Simulation summary

1. CaHf2ZrN4 (R-3m), (01-18) surface: r2SCAN surface energy 1.39 J/m²
2. CaGeO3 perovskite (Pnma): r2SCAN shear modulus 116 GPa, Young's modulus 292 GPa [observed: shear modulus 109 GPa (perovskite, isotropic aggregate)]
3. (01-18)-oriented VWMnFe3Al2 surface (R3m), non-spin-polarized: r2SCAN surface energy 3.27 J/m²
4. cubic barium metastannate: HSE06 bulk modulus in HSE06 160 GPa, shear modulus in HSE06 102 GPa, Young's modulus in HSE06 253 GPa [observed: bulk modulus 178 GPa (cubic perovskite, powder, high-pressure x-ray diffraction), shear modulus 99.9 GPa (cubic, ceramic, 298 K, about 95% dense), Young's modulus 244 GPa (powder, ultrasonic pulse-echo)]
5. Rb3TaTe4 (I-43m): HSE06 calculated band gap 2.01 eV
6. Ta3Ru8Sn5 (R-3m): r2SCAN volume 16.3 Å³ per atom
7. TiSn2O6 (P42/mnm): r2SCAN density 6.10 g/cm³, energy above competing phases 33 meV/atom, cohesive energy 5.46 eV/atom
8. BaSr2Al2N4 (Pnna): r2SCAN volume 16.4 Å³ per atom